Simulation summary

Ga2AlP3 in P3m1, (11-20) face, 7.7 Å film
functional: HSE06@PBE
computed band gap: 1.95 eV

TiZrTe4 in P2/m, sheet, 2 layers
functional: rev-vdW-DF2
computed band gap: 0.00 eV

2H-silicon carbide
functional: HSE06@PBE
computed band gap: 3.20 eV
lab value: band gap = 3.3 eV (2H, 298 K, indirect, approximate)

yttrium hexaboride in Pm-3m, (111) face, 7.0 Å film
functional: LDA
computed band gap: 0.00 eV

ordered Hf0.25Zr0.75O2 in Immm, (001) face, 6.9 Å film
functional: HSE06
computed band gap: 5.30 eV

Hf2CN in C2/m, (010) face, 6.5 Å film
functional: r²SCAN
computed band gap: 0.00 eV

In2AlGa3Se4S2, freestanding sheet
functional: GGA-PBEsol
computed band gap: 1.94 eV

ordered MoS1.5Se0.5 in C2/m, freestanding sheet, 2 layers
functional: HSE06@PBE
computed band gap: 1.79 eV
lab value: MoS1.5Se0.5 (alloy, P63/mmc): optical gap = 1.79 eV (1 layer, photoluminescence)

chalcopyrite-type NaPN2, (110) face, 8.8 Å film
functional: HSE06+D3(BJ)-ATM
computed band gap: 4.35 eV

rock-salt PbTe in Fm-3m
functional: GGA-PBE
computed band gap: 0.82 eV
lab value: band gap = 0.31 eV (rock salt, 300 K)

vacancy-ordered double perovskite cesium zirconium iodide
functional: LDA
computed band gap: 1.67 eV

ScZrCu2 in P4/mmm, (110) face, 6.8 Å film
functional: r²SCAN
computed band gap: 0.00 eV